| Crystal | Symmetry | Case | Method | Volume [Å3/atom] | experimental value |
|---|---|---|---|---|---|
| ZnInMnO$_4$ | #74 | - | PBE+U | 12 | - |
| HfGe$_5$N$_8$ | #82 | - | PET-OMat-S (machine-learned potential) | 12 | - |
| HgCdSe2 | P3m1 | - | DFT-PBEsol | 29 | - |
| SbNbTe4 | P-6m2 | -1.2% uniaxial strain along [1-100] | PBE+D3(BJ) | 27 | - |
| hexagonal gallium nitride | - | (11-20)-plane biaxial strain: +1.2% | DFT-PBE | 12 | unstrained GaN (P63mc): volume = 11.52 Å³/atom (diffraction) |
| 1T-rhodium ditelluride | - | - | DFT (LDA) | 23 | RhTe2 (Pa-3): volume = 22.27 Å³/atom (diffraction) |
| L12 Pt$_3$Zn | #221 | - | DFT-PBEsol | 15 | volume = 14.75 Å³/atom (diffraction) |
| SrTi$_2$PbO$_6$ | #123 | at 2 GPa | DFT (LDA) | 12 | - |
| gamma-triphosphorus pentanitride | - | [001] axis strained uniaxially by -3.6% | DFT-PBEsol | 9 | unstrained P3N5 (Imm2): volume = 9.25 Å³/atom (diffraction) |
| rutile GeO2 | P42/mnm | -0.5% biaxial strain in the (001) plane | PBE+D3(BJ)-ATM | 10 | unstrained GeO2 (P42/mnm): volume = 9.26 Å³/atom (diffraction) |
| SnSi$_{11}$ | #115 | (001)-plane biaxial strain: +2% | DFT-PBEsol | 22 | - |
| Ta$_4$VC$_5$ | #166 | (0001)-plane biaxial strain: -1% | PET-OMat-S (machine-learned potential) | 11 | - |
| KRbPb$_2$O$_3$ | #166 | - | MACE-MPA-0 (machine-learned potential) | 26 | - |
| NbS$_2$Cl$_2$ | #12 | [001] axis strained uniaxially by -1.2% | MACE-MPA-0+D3(BJ) (machine-learned potential) | 22 | unstrained NbS2Cl2 (C2/m): volume = 21.75 Å³/atom (diffraction) |
| AuGa3 | Pm-3n | at 5 GPa | DFT-PBEsol | 17 | - |
| B2 YZn | - | at 4 GPa | PET-OMat-S (machine-learned potential) | 22 | YZn (Pm-3m) at ambient pressure: volume = 22.90 Å³/atom (diffraction) |